1. Co$_2$B in I4/mcm, FM: LDA net spin moment 0.5 Bohr magnetons per atom; vs experiment: Co2B (I4/mcm): net moment = 0.54 μB/atom (at a low temperature, by magnetometry, on a single crystal)
2. Pd$_3$Co$_2$In$_2$ in C2/m: r²SCAN net spin moment 0.6 Bohr magnetons per atom
3. C$_8$H$_{32}$B$_6$CrO$_2$ in P2$_1$/c: TASK (remark: not the ground state; doubtful: the run may have ended in a false, metastable or unconverged electronic or spin state) net spin moment 0.0 Bohr magnetons per atom
4. VFe2Ni3 in P4/mmm, +1.6% biaxial strain in the (001) plane: GGA-PBEsol net spin moment 1.1 Bohr magnetons per atom
5. VMnAl$_2$ in P4/mmm, (001) plane strained biaxially by +3%: OFR2 net spin moment 0.5 Bohr magnetons per atom
6. CoCu5Pd3 in Imm2: GGA-PBEsol net spin moment 0.2 Bohr magnetons per atom
7. Gd2CuO4 in I4/mmm, -2.4% uniaxial strain along [100]: GGA-PBEsol net spin moment 2.0 Bohr magnetons per atom
8. Co$_{15}$AgSn$_4$ in P4/mmm: GGA-PBEsol net spin moment 0.9 Bohr magnetons per atom